Simulation summary

At the DFT (r2SCAN) level, a two-dimensional structure of GaGe2SbS5 (remark: doubtful) shows an electron affinity χ of 4.38 eV. According to DFT-PBE, Ru11Nb (space group R32, #155) has a DOS within ~0.4 eV of EF of 0.958 states/eV per atom. According to r2SCAN+rVV10, ordered BaZr0.5Ti0.5O3 (space group P4/mmm, #123) (+3% [001] uniaxial strain, lateral dimensions fixed) (remark: doubtful) has a direction-averaged hole mass mh (harmonic mean) of 1.312 mₑ. According to DFT-PBEsol, PtSi5C5Sn (space group P3m1, #156) has a DOS within ~0.4 eV of EF of 0.120 states/eV per atom. At the DFT-PBEsol level, ordered AlP0.4As0.4Sb0.2 (space group I-4m2, #119) (remark: doubtful) shows a direction-averaged hole mass mh (harmonic mean) of 0.391 mₑ. At the MACE-MPA-0 (machine-learned potential) level, Zn2Nb (space group Fd-3m, #227) shows a shear modulus (VRH average) of 71.20 GPa, an E_Hill of 184.1 GPa, an elastic constant C11 of 254.0 GPa, an elastic constant C12 of 95.18 GPa, an elastic constant C44 of 66.19 GPa and a Poisson's ratio (Voigt–Reuss–Hill average) of 0.293. According to AM05, ordered Li3P0.5As0.5 (space group P-6m2, #187) ((10-10) in-plane biaxial strain of +1.5%) has a me* of 0.30 mₑ. At the SCAN level, Ni4ErY3Sb4 (space group P-43m, #215) shows a maximum local spin moment of 3.065 μ_B. According to DFT (r2SCAN), 8H-ZnS has a volume per atom of 19.6 Å^3/atom. In the lab, it shows a volume of 19.71 Å³/atom (8-layer polytype, diffraction). According to DFT (LDA), NbTaCN (space group Imm2, #44) has a volume per atom of 10.8 Å^3/atom. According to DFT (r2SCAN), TlSbO3 (space group R-3) has a direction-averaged hole mass mh (harmonic mean) of 0.822 mₑ. According to DFT-PBE, In6GeS (space group P-6m2, #187) (at 1.5 GPa) has a lattice parameter a of 4.843 Å, a unit cell dimension c of 11.93 Å, a ρ of 5.439 g/cm³, a ⟨dNN⟩ of 2.725 Å, a minimum first-shell coordination distance d_min of Ge of 2.750 Å and a longest Ge bond length in the first coordination shell of 2.796 Å.